Computed values

r2SCAN gives TiPbSc2O6 (space group No. 146) (+3.6% biaxial strain in the (0001) plane, other dimensions held) (remark: without LO-TO splitting) an ω_max(Γ) of 620 cm^-1. SevenNet-0 (machine-learned potential) gives Cu2CdGeS3Se (space group Cm) a lowest optical phonon frequency at Γ (imaginary shown as negative) of 52.19 cm^-1. PBEsol gives SnHf2SSe5 (space group No. 8) a theoretical band gap of 0.00 eV. r2SCAN gives ReVP2 (space group No. 164) a DOS near EF (about ±0.4 eV) of 0.480 states/eV per atom and a maximum zone-centre vibrational frequency of the computational cell of 458.5 cm^-1. r2SCAN gives Sc2MnO (space group No. 160) a density of 4.386 g cm⁻³, an average nearest-neighbour interatomic distance of 2.408 Å, a lattice parameter a of 3.096 Å, a length of lattice vector c of 22.00 Å and a mean Mn-site bond distance (CN = 12) of 3.006 Å. r2SCAN+D3(BJ) predicts that ICl3 (space group P-1) (at 4 GPa) has a V/N of 25.0 A^3/atom. Experimentally, ICl3 (P-1) at ambient pressure has a volume of 29.24 Å³/atom (123 K, diffraction). HSE06 predicts that YNi3ZnAl (space group P2/m) has a V/N of 14.7 A^3/atom. PBEsol gives Pt2SSe (space group No. 115) (remark: without LO-TO splitting) an ω_max(Γ) of 431 cm^-1. rVV10 predicts that GeAsSe (space group Pnna) (+2.25% uniaxial strain along [010], other dimensions held) has a strain energy of 2.597 meV atom⁻¹ and a tension-positive uniaxial stress of 1.372 GPa. HSE06 gives PtRhRuW (space group No. 47) an E_form of -0.25 eV atom⁻¹. BEEF-vdW predicts that Zr4C2AsSe (space group No. 187) has a DOS near EF (about ±0.2 eV) of 0.392 states/eV per atom. LDA gives Be4Cd2S3Se3 (space group No. 156) a hole eff. mass (directional harmonic avg.) of 0.588 mₑ. MACE-MPA-0 (machine-learned potential) gives Y2TeH4 (space group R-3m) an E_form of -0.88 eV atom⁻¹. HSE06 gives CaZrGeO5 (space group C2/c) (+1.6% biaxial strain in the (001) plane, other dimensions held) a theoretical band gap of 5.54 eV. PET-OMat-S (machine-learned potential) gives InCuPd2 (space group No. 139) a bulk modulus B of 135 GPa. HSE06 gives Cu2Mg2Ba3P4 (space group No. 164) a density of 4.444 g cm⁻³, an average nearest-neighbour interatomic distance of 2.744 Å, a lattice parameter a of 4.297 Å, a length of lattice vector c of 16.63 Å and an average distance from the P site to its first coordination shell of 2.553 Å. HSE06 gives TiW2Ta3 (space group No. 35) a DOS near EF (about ±0.2 eV) of 0.835 states/eV per atom. HISS gives HfZrRuZn (space group I4/mmm) (on the lattice of HfNbRuZn) a theoretical band gap of 0.00 eV. PBEsol predicts that Li6S2Se (space group No. 139) (+0.75% biaxial strain in the (001) plane) has a strain energy of 0.492 meV atom⁻¹ and a mean in-plane stress (negative in compression) of 0.656 GPa. PBEsol predicts that Al2Si2O7 (space group C2/m) has an E_form of -2.92 eV atom⁻¹. When Al2Si2O7 (metakaolinite) is measured, the formation enthalpy is -3.125 eV/atom (298 K). PBEsol predicts that SnGeO4 (space group No. 31) has a lowest optical phonon frequency at Γ (imaginary shown as negative) of 117.1 cm^-1, an average κL at 300 K of 19.80 W m⁻¹ K⁻¹ and an average κL at 300 K (isotopically pure) of 20.40 W m⁻¹ K⁻¹. PBEsol predicts that SnCd2Se2S2 (space group No. 42) has a V/N of 27.2 A^3/atom. PBEsol predicts that Ta2NbCN2 (space group Pm) (+1.5% shear strain between [100] and [010]) has a lowest optical phonon frequency at Γ (imaginary shown as negative) of 131.1 cm^-1. PET-OMat-S (machine-learned potential) predicts that Ca2IrGaN (space group P4/mmm) has a lowest optical phonon frequency at Γ (imaginary shown as negative) of 26.11 cm^-1. HSE06 predicts that TaSi (space group Pnma) (+1% uniaxial strain along [001]) has a theoretical band gap of 0.00 eV. HSE06 predicts that lithium indium oxide (LiInO2) (space group No. 156) has a theoretical band gap of 3.92 eV. When LiInO2 (tetragonal, I41/amd) is measured, the band gap is 4.0 eV (powder, UV-vis diffuse reflectance). HSE06 predicts that LaFrO2 (space group No. 194) has a V/N of 21.7 A^3/atom. HSE06 gives MgGa2Se2Te2 (space group P1) a theoretical Eg^dir of 2.434 eV. MACE-MPA-0 (machine-learned potential) gives hexagonal gallium(III) sulfide (+2% biaxial strain in the (0001) plane, other dimensions held) a strain energy of 3.847 meV atom⁻¹ and a mean in-plane stress (negative in compression) of 1.236 GPa. r2SCAN+SOC gives Sc3Cu3SiSe8 (space group No. 81) (-3.6% biaxial strain in the (001) plane) a strain energy of 6.514 meV atom⁻¹ and a mean in-plane stress (negative in compression) of -1.221 GPa. r2SCAN+rVV10 predicts that SrNiAuZn2 (space group Cmcm) has an E_form of -0.33 eV atom⁻¹. r2SCAN+rVV10 gives Sn2Mo6O (space group No. 164) a DOS near EF (about ±0.2 eV) of 0.603 states/eV per atom.